Calculated properties

crystal; space group; system; lab value; functional; remark; result
TiCoScSi₂; C2/m, no. 12; neutral antisite titanium on the silicon sublattice (TiSi) (3-fold site), 30-atom cell; -; HSE; -; density of states within about 0.4 eV of the Fermi energy 0.428 states/eV per atom
TiCaF₆; Fm3̄m, no. 225; (001) slab, 16.5 Å film; -; LDA; -; theoretical band gap 4.82 eV
Ta4GaTe3SeS4; R3m; -; -; PET-MAD-S 1.6 (machine-learned potential); -; Debye temperature Θ_D from the average sound velocity 187.6 K
RhCu3; I4/mmm; (100) surface, 3.7 Å film; -; vdW-DF3-opt1; -; WF 5.09 eV
SnCd₄S₅; I4/mmm, no. 139; (100) slab, 7.7 Å film; -; rev-vdW-DF2; doubtful: it includes the strain energy of another functional's geometry; surface energy σ 0.59 J m⁻²
Sc₄CSe₃; I4/mmm, no. 139; -; -; r²SCAN; -; "density of states within about 0.4 eV of the Fermi energy 0.412 states/eV per atom; Hill shear modulus 61.16 GPa; E_Hill 150.0 GPa; elastic tensor component C11 223.5 GPa; elastic tensor component C12 34.34 GPa; elastic tensor component C13 39.31 GPa"
Sn₂Pt; P2₁/c, no. 14; -; -; r2SCAN-L; -; density of states within about 0.4 eV of the Fermi energy 0.429 states/eV per atom
Al₂Au₆Pd₃Ni₅; C2, no. 5; -; -; PET-OMat-S (machine-learned potential); -; bulk modulus B 157 GPa
AuMg₃; P6₃cm, no. 185; -; -; r2SCAN+SOC; doubtful: it includes the strain energy of another functional's geometry; heat of formation -0.45 eV/atom
Cd2Zn4S3Se3; Pm; I substituting for Se (site 2 of 3), 1 in 6; -; GGA-PBEsol; -; ΔE_sub 1.49 eV
Cs₅H₄Br; C2/m, no. 12; (100) slab, 13.2 Å film; -; BEEF-vdW; -; EA 1.48 eV
Al₄Pt₃IrCa₂; P4̄m2, no. 115; neutral aluminum self-interstitial (Alᵢ), 30-atom cell; -; rev-vdW-DF2; -; density of states within about 0.4 eV of the Fermi energy 0.419 states/eV per atom
RuI₃; P6₃/mcm, no. 193; neutral iodine self-interstitial (Iᵢ), 24-atom cell, I-rich; -; LDA; doubtful: it includes the strain energy of another functional's geometry; energy of formation 0.20 eV
HfGeO₄; I4₁/amd, no. 141; (110) slab, 11.8 Å film; -; optB86b-vdW; doubtful: it includes the strain energy of another functional's geometry; surface energy σ 1.36 J m⁻²
RuSe₂; C2/m, no. 12; free-standing 2D crystal, 2 layers; -; LDA; -; valence band maximum below the vacuum level 4.96 eV
Mg3Y3CuGe2; P-62m; (10-10) surface, 18.6 Å film; -; PET-MAD-S 1.6 (machine-learned potential); -; surface energy σ 1.30 J m⁻²
CuSrSi₃; I4mm, no. 107; arsenic substituting for silicon (AsSi) (5-fold site), 1 in 27; -; GGA-PBEsol; -; ΔE_sub 0.07 eV
Ga₂Pt₂FeMnTi₂; P4̄m2, no. 115; vanadium substituting for manganese, 1 in 4; -; r²SCAN; doubtful; ΔE_sub -0.43 eV
Mn₅Si; P4/mmm, no. 123; -; -; r²SCAN; doubtful: it relaxed to a cell whose proportions differ from the given one's by over 8%; min. optical phonon freq. at Γ (imag. as negative) 125.8 cm^-1
tetragonal Al₃PdCe; -; (100) slab, 10.6 Å film; bulk Al3PdCe (alloy, I4mm): band gap = 0 eV (metallic, no gap); r2SCAN+D3(BJ); -; theoretical band gap 0.00 eV
CuScSrTe₃; Cmcm, no. 63; -; -; HSE; -; heat of formation -1.33 eV/atom
HgCu₂SiS₄; I4̄2m, no. 121; -; -; MGGAC; -; electron band mass 0.24 mₑ
V₅Ti; Cmmm, no. 65; (100) slab, 8.6 Å film; -; r2SCAN+D3(BJ)-ATM; -; surface energy σ 2.73 J m⁻²
Hf4IrZn3; Pmmm; neutral Hf vacancy (next to 6 Hf, 2 Ir and 6 Zn), 32-atom cell, from the pure elements; -; GGA-PBEsol; -; energy of formation 1.51 eV
Sc2Ti6As3P; Amm2; -; -; PET-OMAD-S (machine-learned potential); -; "Hill shear modulus 66.59 GPa; E_Hill 168.9 GPa; highest Γ-point phonon frequency of the simulation cell 347.8 cm^-1; mixing enthalpy with respect to I4mm ScTi₃As₂ and I4mm ScTi₃P₂ 6.408 meV/atom; ν_VRH 0.268; speed of sound (longitudinal, polycrystalline) 6.212 km s⁻¹"
Ir₄Ba₃Ge₁₆; Fmmm, no. 69; neutral vacancy on the germanium sublattice (VGe) (site 4 of 4), 46-atom cell, from the pure elements; -; optPBE-vdW; doubtful: it includes the strain energy of another functional's geometry; energy of formation 1.18 eV
Mo₉Ta₂; P1̄, no. 2; (001) slab, 13.6 Å film; -; r2SCAN+SOC; -; density of states within about 0.2 eV of the Fermi energy 0.697 states/eV per atom
Zn₄CsAs₃; P4/mmm, no. 123; rubidium substituting for cesium (RbCs), 1 in 4; -; r²SCAN; -; "unit-cell parameter a 4.166 Å; c 10.63 Å; average nearest-neighbor distance at the 20-coordinate dopant site 4.022 Å; volume change per atom -0.983 %"
GaIn₂ScN₄; C2/m, no. 12; (010) slab, 8.0 Å film; -; r²SCAN; -; WF 4.38 eV
InNi₂Np₂; P4/mbm, no. 127; -; -; PBEsol+SOC; not the ground state; theoretical band gap 0.00 eV
HfRh4NiZn2; P4/mmm; In substituting for Zn (14-fold site), 1 in 8; -; r²SCAN; -; "density of states within about 0.4 eV of the Fermi energy 0.460 states/eV per atom; spin polarization near the Fermi level -48.00 %; net spin magnetization integrated over the cell 8.77 μ_B; largest single-site spin moment (m_max) 1.156 μ_B"
Mo₅WC₃; Cm, no. 8; neutral vacancy on the carbon sublattice (VC) (next to 4 Mo and 2 W), 36-atom cell; -; HSE12s; -; density of states within about 0.4 eV of the Fermi energy 0.396 states/eV per atom